{"compound": "B1 Hf2 Ir2 Os4", "space_group": "P4/mmm", "method": "r²SCAN", "density ρ [g/cm³]": 19.26, "energy relative to the most stable decomposition products [meV atom⁻¹]": 86, "cohesive energy per atom [eV/atom]": 7.80, "density of states at the Fermi energy [per eV per atom]": 0.62}
{"compound": "Ga1 Mn3 Ni1 Zn1", "space_group": "Amm2", "method": "r²SCAN", "formation energy from the elements [eV/atom]": -0.2}
{"compound": "Li2SeO4·H2O", "space_group": "P21", "method": "GGA-PBE", "density ρ [g/cm³]": 2.44, "energy relative to the most stable decomposition products [meV atom⁻¹]": 7, "cohesive energy per atom [eV/atom]": 3.93, "experiment": "density = 2.56 g/cm³ (298 K)"}
{"compound": "Ge1 H1 La1 Ni1", "space_group": "Cc", "method": "GGA-PBE", "magnetic moment [μB per atom]": 0.0}
{"compound": "B2 Ru3 Tm1", "space_group": "P6/mmm", "system": "compare: mixture", "method": "PBE against the same mixture", "PBE energy relative to the mixture of competing phases [meV atom⁻¹]": 8}
{"compound": "As2 O6 Sb1 Tl1", "space_group": "P-3m1", "method": "r2SCAN+rVV10", "magnetic moment [μB per atom]": 0.0}
{"compound": "Na6Ge2O7", "space_group": "C2", "method": "a learned potential, on a structure that the potential relaxed and DFT didn't", "V_MLIP (MLIP-relaxed geometry, not DFT-relaxed) [A^3/atom]": 13.47, "formation energy from a machine-learning potential on its own relaxed structure without DFT relaxation [eV/atom]": -1.989, "energy relative to competing phases from a machine-learning potential, on a geometry optimized with the potential but not with DFT [meV atom⁻¹]": 29}
{"compound": "B1 Be1 Gd1 Os3", "space_group": "P6_3/mmc", "method": "r²SCAN", "formation energy from the elements [eV/atom]": -0.2}
{"compound": "Be3 O5 Sr2", "space_group": "P321", "method": "r²SCAN", "density ρ [g/cm³]": 3.78, "energy relative to the most stable decomposition products [meV atom⁻¹]": 19, "cohesive energy per atom [eV/atom]": 5.89, "experiment": "Be3 O5 Sr2 (orthorhombic): density = 3.84 g/cm³ (single crystal, directly measured density)"}
{"compound": "Co2 Ni1 O3", "space_group": "P-3m1", "system": "transition: Néel", "method": "r2SCAN+U fit to orders", "Curie-Weiss temperature from energy mapping [K]": -219, "magnon bandwidth from energy mapping [meV]": 108, "magnon velocity v_m by energy-mapping analysis [km/s]": 23.0}
{"compound": "antifluorite potassium telluride", "method": "HSE", "computed energy gap [eV]": 2.9}
{"compound": "Ca1 O6 Os2", "space_group": "P-31m", "method": "r²SCAN", "computed min. direct gap [eV]": 1.28}
{"compound": "Al1 As2 Mn1 Na1", "space_group": "I-4m2", "method": "r²SCAN", "computed min. direct gap [eV]": 0.96}
{"compound": "B11 Ni2 Ta2 Ti3", "space_group": "Imm2", "method": "r²SCAN", "density ρ [g/cm³]": 7.59, "energy relative to the most stable decomposition products [meV atom⁻¹]": 177, "cohesive energy per atom [eV/atom]": 6.66, "density of states at the Fermi energy [per eV per atom]": 0.24}
{"compound": "MnI2·2H2O", "space_group": "C2/m", "method": "r2SCAN+U+rVV10", "maximum local magnetic moment [μ_B]": 4.17, "net magnetization [T]": 0.00, "energetic preference for ferromagnetism over the lowest-lying alternative ordering [meV per magnetic atom]": -3}
{"compound": "Be3 S4 Tl2", "space_group": "Ibam", "method": "HSE", "computed energy gap [eV]": 1.8}
{"compound": "F6 Fe1 Mn1 Rb1", "space_group": "Pmmm", "method": "r2SCAN+rVV10", "density ρ [g/cm³]": 3.89, "energy relative to the most stable decomposition products [meV atom⁻¹]": 18, "cohesive energy per atom [eV/atom]": 4.47}
{"compound": "Ni1 Si4 Tc3 Y2", "space_group": "P-4m2", "method": "r2SCAN+rVV10", "formation energy from the elements [eV/atom]": -0.7}
{"compound": "CsRb2AuF4", "space_group": "P-3m1", "method": "r²SCAN", "density ρ [g/cm³]": 4.80, "energy relative to the most stable decomposition products [meV atom⁻¹]": 61, "cohesive energy per atom [eV/atom]": 3.48}
{"compound": "Co2NiAl", "space_group": "F-43m", "method": "r²SCAN", "formation energy from the elements [eV/atom]": -0.2}
{"compound": "Zn4TeS3", "space_group": "P-43m", "method": "r2SCAN+rVV10", "density ρ [g/cm³]": 4.71, "energy relative to the most stable decomposition products [meV atom⁻¹]": 54, "cohesive energy per atom [eV/atom]": 3.12}
{"compound": "Ni3CuN", "space_group": "Pm-3m", "method": "r²SCAN", "bulk modulus K [GPa]": 220}
{"compound": "B11 TiCu", "method": "GGA-PBE", "computed energy gap [eV]": 0.0}
{"compound": "Ca3 Ga1 Na3 P4", "space_group": "P6_3mc", "method": "r²SCAN", "computed min. direct gap [eV]": 1.14}
{"compound": "FePO4 (ferric phosphate)", "space_group": "Cc", "method": "r2SCAN+U", "volume [A^3/atom]": 17, "experiment": "FePO4 (P3121): volume = 13.62 Å³/atom (173 K, diffraction)"}
{"compound": "Be1 K1 P1", "space_group": "P6_3/mmc", "method": "GGA-PBE", "magnetic moment [μB per atom]": 0.0}
{"compound": "CsBr3", "space_group": "Pnma", "method": "r2SCAN+rVV10", "density ρ [g/cm³]": 4.08, "energy relative to the most stable decomposition products [meV atom⁻¹]": -14, "cohesive energy per atom [eV/atom]": 2.41}
{"compound": "O8 Te3", "space_group": "C2", "method": "r2SCAN+rVV10", "magnetic moment [μB per atom]": 0.0}
{"compound": "F7 Sc2 Tl1", "space_group": "C2/m", "method": "HSE", "computed energy gap [eV]": 6.1}
{"compound": "SmGa2", "space_group": "P6/mmm", "method": "r²SCAN", "remark": "4f moments left out", "magnetic moment [μB per atom]": 0.0}
{"compound": "Ba1 O8 P2 Zn2", "space_group": "P321", "method": "r²SCAN", "formation energy from the elements [eV/atom]": -2.5}
{"compound": "Co2 Mn3 O8", "space_group": "R-3m", "method": "r²SCAN", "magnetic moment [μB per atom]": 0.2}